At the DFT (PBEsol) level, CsCaI2Br [Pmmm] (+2% biaxial strain in the (001) plane, other dimensions held) shows a mean NN distance of 3.215 Å, a shortest Br–neighbor distance in the first coordination shell of 2.829 Å and a distance from Br to its farthest first-shell neighbor of 2.829 Å. At the DFT (PBEsol) level, rhombohedral LiNbO₃ (lithium niobate) [R-3] (57% unlike-species pairs, R3 ordering) shows an average volume per atom of 14.5 Å³/atom. Experiment gives LiNbO3 (R3c) a volume of 10.62 Å³/atom (293 K, diffraction). According to optB88-vdW, Bi₂Sr₂CaCu₂O₈ (Bi2212) [I4/mmm] (at a pressure of 4.5 GPa) (remark: doubtful) has a density of states N(E) averaged over approximately E_F ± 0.4 eV of 0.163 states/eV per atom. According to DFT (PBE), orthorhombic Ta₂O₅ (tantalum pentoxide) [Cmmm] (ε_biax = +0.75% in the (001) plane) has a distance from O to its farthest first-shell neighbor of 2.245 Å and an out-of-plane strain ε_⊥ for the (001) orientation of -0.082 %. At the DFT (PBE) level, cubic ordered Sn₀.₃₇₅Si₀.₆₂₅ [P-43m] shows a modulus of rigidity (Hill average) of 41.62 GPa, a Hill-averaged Young's modulus of 102.3 GPa, an elastic tensor component C11 of 103.8 GPa, an elastic tensor component C12 of 42.38 GPa and an elastic tensor component C44 of 51.02 GPa. At the DFT (PBEsol) level, MgZnO2 [Cm] (-1.2% uniaxial strain along [010]) shows a m_e* of 0.26 m_0. At the PBEsol+U level, Sr3MgCoO6 [R-3c] (no spin) (remark: doubtful: it includes the strain energy of another functional's geometry) shows an energy difference ΔE relative to the calculation started from ferromagnetic (FM) order of -663.6 meV per Co atom. According to PW91, orthorhombic BiVSe₄ [Cmmm] has a magnetic moment per atom of 0.11 μB/atom. At the MACE-MPA-0 (machine-learned potential) level, trigonal AlYO₃ [P3m1] (remark: doubtful: it relaxed to a cell whose proportions differ from the given one's by over 8%; without LO-TO splitting) shows a highest Γ-point phonon frequency of 747 cm-1. At the mBJ level, triclinic Ag₂MgHgAs₂S₆ [P1] (+1.5% [100] uniaxial strain, lateral dimensions fixed) (remark: doubtful) shows a harmonic mean of the directional hole effective masses of 1.407 m_0. According to revPBE, hexagonal RhCu [P-6m2] ((0001) plane strained biaxially by +2%, remaining dimensions unchanged) has a density of states N(E) averaged over approximately E_F ± 0.2 eV of 1.354 states/eV per atom, an avg. Fermi velocity v_F of 2.794 10⁵ m/s, a near-E_F spin polarization of -21.77 % and a maximum local spin moment of 0.296 μ_B. At the HSE06@PBE level, hexagonal In₂GaAlS₆ [P-6m2] shows a calculated direct band gap of 1.032 eV. According to PBEsol+D3(BJ), cubic SrSnO3 [Pm-3m] has an average volume per atom of 13.1 Å³/atom. When SrSnO3 (Pnma) is measured, the volume is 13.07 Å³/atom (diffraction). According to PBE+U, orthorhombic NaCaVO₄ [Cmcm] has a maximum local spin moment of 0.000 μ_B. According to DFT (PBE), Cu3Au-type Mg₃In has a lowest zone-centre optic mode frequency (negative when imaginary) of 121.6 cm-1. According to PBE0, 1T-hafnium disulfide [P-3m1] ((0001) plane strained biaxially by -1.5%, remaining dimensions unchanged) has a calculated energy band gap of 2.21 eV. Experiment gives unstrained HfS2 (P-3m1) a band gap of 2.0 eV (indirect). At the SevenNet-0 (machine-learned potential) level, hexagonal Ta₅C₆ [P6₃/mcm] shows an E_form of -0.28 eV atom⁻¹. According to MACE-MPA-0 (machine-learned potential), LiInS2 [P3m1] has a modulus of rigidity (Hill average) of 14.98 GPa, a Hill-averaged Young's modulus of 39.23 GPa, an elastic tensor component C11 of 63.13 GPa, an elastic tensor component C12 of 33.83 GPa, an elastic tensor component C13 of 15.99 GPa and an elastic tensor component C33 of 55.14 GPa. According to DFT (PBEsol), InGaO3 [R3c] has an average volume per atom of 11.2 Å³/atom. When InGaO3 (P63/mmc) is measured, the volume is 11.42 Å³/atom (diffraction). At the DFT (PBE) level, rhombohedral CdZn₄S₄Se [R3m] (applied [1-100]–[0001] shear of +6.75%) shows a calculated direct band gap of 0.658 eV. According to DFT-LDA, rhombohedral ordered In₀.₂₅Ga₀.₇₅P [R3m] (ε_biax = +3% in the (0001) plane) has a calculated energy band gap of 0.64 eV. At the HSE06@PBE level, trigonal ordered Mg₀.₅Zn₀.₅Se [P3m1] shows a calculated direct band gap of 2.479 eV. According to DFT (PBE), tetragonal Ni₂Cu₃Al₅ [P4/mmm] (applied [001]–[100] shear of +4.5%) has a calculated energy band gap of 0.00 eV. According to DFT (PBEsol), TiSSe [P63mc] (on the lattice of MoSSe) has a density of states N(E) averaged over approximately E_F ± 0.2 eV of 0.409 states/eV per atom. According to DFT (PBEsol), Sn3S2Se [P-3m1] has an average volume per atom of 24.5 Å³/atom. At the r2SCAN meta-GGA level, Rb2Mn3O7 [P-421m] shows a maximum local spin moment of 4.330 μ_B. At the revTPSS level, V2TaMoS8 [P-6m2] (+2.25% biaxial strain in the (0001) plane) shows a magnetic moment per atom of 0.16 μB/atom. According to DFT (PBE), RbO3Br [R3m] (on the lattice of CsO3Br) has a lowest zone-centre optic mode frequency (negative when imaginary) of 46.90 cm-1. According to PW91, KScO2 [R-3m] has a calculated energy band gap of 3.71 eV. At the DFT-LDA level, cubic Ti₂B [Fd-3m] shows a density of states N(E) averaged over approximately E_F ± 0.4 eV of 0.861 states/eV per atom. At the MACE-MPA-0 (machine-learned potential) level, Ge3C [P3m1] shows a lowest zone-centre optic mode frequency (negative when imaginary) of 88.65 cm-1. According to DFT (PBEsol), cubic In (indium) [Im-3m] has an average volume per atom of 25.4 Å³/atom. Experiment gives In (I4/mmm) a volume of 26.14 Å³/atom (diffraction).